Sc₈Ge₃BiTe₄ (R3̄m, No. 166), Al(Ge), 1 in 6 by HSE06 → density of states within about 0.4 eV of the Fermi level 0.208 states/eV per atom
PrAl₂Si₂ (P3̄m1, No. 164), (101̄1) surface plane, 6.4 Å film by PBEsol+SOC → net moment 0.47 μB per atom
IrSn (P-3m1) by HSE06 → density of states within about 0.4 eV of the Fermi level 0.312 states/eV per atom
hexagonal yttrium indium oxide (P6₃cm, No. 185), Ba(Y) (site 2 of 2), 1 in 6 by r2SCAN → computed widest gap near the Fermi level 2.523 eV, computed gap between filled and empty levels 0.000 eV [experiment: undoped YInO3 (P63cm): band gap 3.8 eV (powder, diffuse reflectance edge)]
CuPS (Pnma), (010) surface, 8.8 Å film by HSE06 → work function 5.20 eV
CsC₂N₅ (C2/c, No. 15), (001) surface plane, 9.0 Å film by PBEsol → electron affinity 2.25 eV
TaAuAl (P4/nmm, No. 129), (001) surface plane, 8.7 Å film by PBEsol → surface energy 1.20 J/m²
Y₂ScN₃ (Immm, No. 71), (010) surface plane, 9.5 Å film by r2SCAN → surface energy 1.13 J/m²
Cd₃Zn₂S₂Te₃ (Imm2, No. 44) by r2SCAN+rVV10 → mean electron mass 0.11 electron masses
Zn3Hg4STe6 (Cm) by Stillinger-Weber (force field) → shear modulus (Hill average) 17.31 GPa, Young's modulus (Hill average) 46.58 GPa, highest zone-centre vibration of the computed cell 388.0 cm⁻¹, Poisson's ratio (Hill average) 0.345, longitudinal speed of sound in a polycrystal 3.205 km/s, transverse speed of sound in a polycrystal 1.558 km/s
Mo2SeS3 (Pm), sheet, 1 layer by rev-vdW-DF2 (remark: doubtful) → electron affinity 4.50 eV
HRhS2 (Pmn21), sheet, 1 layer by LDA → energy of formation -0.53 eV per atom
Rh₄Co₅ (I4/mmm, No. 139) by WC → net moment 1.01 μB per atom
Zr₄Bi₂Sb (I4̄2d, No. 122), Cd(Sb), 1 in 4 by r2SCAN → substitution energy 1.73 eV
V₂WSi₆ (C222, No. 21), (001) surface plane, 19.1 Å film by HISS → density of states within about 0.2 eV of the Fermi level 0.340 states/eV per atom
SnPtS₂Se₂ (Cm, No. 8), free-standing 2D crystal, 1 layer by HSE06+D3 → cleavage energy 0.25 J/m²
Na₂Li₂PbSb₂ (R3̄m, No. 166), (0001) surface plane, 8.4 Å film by optB88-vdW → computed smallest direct gap 0.911 eV
LaIrPtGa₂ (Cmme, No. 67), Au(Pt), 1 in 6 by r2SCAN → density of states within about 0.4 eV of the Fermi level 0.480 states/eV per atom
Cr₂TeO₆, film with its surfaces parallel to the (001) planes, about 9 Å thick, with S for the outermost O by HSE06 → electron affinity 6.04 eV
IrPtSi (F4̄3m, No. 216), (110) surface plane, 6.0 Å film by r2SCAN+D3(BJ)-ATM (remark: doubtful) → density of states within about 0.2 eV of the Fermi level 0.596 states/eV per atom
V₂OH₄ (C2/m, No. 12) by PET-OMat-S (machine-learned potential) → elastic Debye temperature 541.1 K
LaIrGe₂Si (I4mm, No. 107) by r2SCAN+SOC → density of states within about 0.2 eV of the Fermi level 0.301 states/eV per atom
Ti₂PtNiAl₂ (P6̄m2, No. 187), (112̄0) surface plane, 6.5 Å film by HISS → computed band gap 0.00 eV
Co₃Pt (I4/mmm, No. 139), (100) surface plane, 3.6 Å film by PBEsol → surface energy 2.64 J/m²
1T-TaS2 (P-3m1) by vdW-DF3-opt2 → density of states within about 0.4 eV of the Fermi level 0.461 states/eV per atom
NbWMoS₆ (P3m1, No. 156), S(W) (q = 0), 36-atom cell by r2SCAN+D3(BJ) → density of states within about 0.4 eV of the Fermi level 0.352 states/eV per atom
Cr₃Mn₃Te₈ (R3̄m, No. 166), Mg(Mn) (6-fold site), 1 in 6 by PET-OMat-S (machine-learned potential) → substitution energy -0.98 eV
HfTi₂SiO₈ (Cmm2, No. 35), (100) surface plane, 9.6 Å film by r2SCAN+D3(BJ) → ionization potential 7.62 eV
Au6Ag5Cu (Immm) by SG4 → density of states within about 0.4 eV of the Fermi level 0.274 states/eV per atom
YScCu₂O₄ (P3̄m1, No. 164), (112̄0) surface plane, 8.4 Å film by r2SCAN → computed band gap 2.41 eV
MgZnSSe (R3m), (11-20) surface, 8.0 Å film by r2SCAN → electron affinity 3.20 eV
In₇GaAsSb₇ (Cm, No. 8), As(In) (q = 0) (site 7 of 7), 48-atom cell by HSE06 (remark: doubtful) → net spin moment of the cell 0.500 μB, largest spin moment on one atom 0.060 μB